Ti₄MoWP₄ (space group P4/m) by r2SCAN => formation energy -1.0 eV per atom
Bi₅SbS₄Te₅ (space group Cm), free-standing 2D crystal, 1L by r2SCAN+D3(BJ) => formation energy -0.2 eV per atom
arsenic(III) selenide (space group Pnma) by SOGGA (remark: doubtful: it includes the strain energy of another functional's geometry) => formation energy -0.1 eV per atom [experiment: As2Se3 (P21/c): formation enthalpy -85.9 kJ/mol (at 298 K, by fluorine combustion calorimetry)]
Zr8C4N (space group R-3m) by r2SCAN => formation energy -1.0 eV per atom
CaCuF5 (space group C2/c) by SevenNet-l3i5+D3(BJ) (machine-learned potential) (remark: not the ground state) => formation energy -2.5 eV per atom
Ti3Nb2Cr2 (space group C2/m) by MACE-MPA-0 (machine-learned potential) => formation energy 0.1 eV per atom
Rh₃Ga (space group Pm3̄m) by HSE06 (remark: doubtful: it includes the strain energy of another functional's geometry) => formation energy -0.4 eV per atom
α-Sr2CrO4 (space group I4/mmm) by PBEsol => formation energy -2.6 eV per atom
Rb₂IrO₂F₄ (space group C2/m) by PBEsol => formation energy -1.8 eV per atom
ZrRhCuIn (space group F4̄3m) by WC (remark: doubtful: it includes the strain energy of another functional's geometry) => formation energy -0.5 eV per atom
CsO₄Br (space group I4₁/amd) by SevenNet-l3i5 (machine-learned potential) => formation energy -0.4 eV per atom
post-titanite CaGe₂O₅ by SevenNet-0 (machine-learned potential) => formation energy -2.1 eV per atom